| formula | space group | case | expt. | method | remark | result |
|---|---|---|---|---|---|---|
| Co1 Ir3 Ru3 | Cm | spin spiral with a rotation angle of 120° | - | DFT (LDA) | - | near-Fermi-level density of states (DOS, window half-width ≈ 0.4 eV) 1.145 states/eV per atom; maximum atom-resolved spin moment 0.217 μB |
| VTe | Cmcm | -1.2% uniaxial strain along [100] | unstrained VTe (P63/mmc): volume = 20.61 Å³/atom (diffraction) | DFT-PBEsol | - | V/N 21 Å^3/atom |
| CdHg4S5 | I-4 | - | - | Stillinger-Weber (force field) | - | lowest Γ-point phonon frequency excluding acoustic modes (imaginary reported as negative) 75.38 cm-1 |
| Ca7Bi3O2 | I4/mmm | +1.6% biaxial strain in the (001) plane | - | r²SCAN+D3(BJ) | - | theoretical band gap E$_{g}$ 0.0 eV |
| As1 Lu2 O2 | I4/mmm | - | - | DFT-r2SCAN | - | V/N 17 Å^3/atom |
| Ba1 La1 Ni1 O6 Sb1 | Cm | P = 2 GPa | - | DFT-PBEsol | - | V/N 13 Å^3/atom |
| PtN2 | Pa-3 | -1.6% biaxial strain in the (001) plane | - | DFT-PBEsol | doubtful | CBM effective mass 0.55 m_0 |
| Sr3MnN3 | P63/m | +0.5% biaxial strain in the (0001) plane | - | DFT-r2SCAN | - | lattice strain perpendicular to the (0001) planes -0.313 % |
| Sc4TeSe5 | C2 | - | - | DFT-PBEsol | - | V/N 24 Å^3/atom |
| C$_{30}$H$_{12}$S$_{4}$ | P$\bar{1}$ | - | - | HSE06+D3(BJ) | - | theoretical minimum vertical band gap 1.465 eV |
| Mg4CdHgS6 | P2/m | - | - | DFT-r2SCAN | - | CBM effective mass 0.30 m_0 |
| Cd1 Pb3 Se8 Zn4 | P3m1 | - | - | DFT-PBEsol | - | V/N 28 Å^3/atom |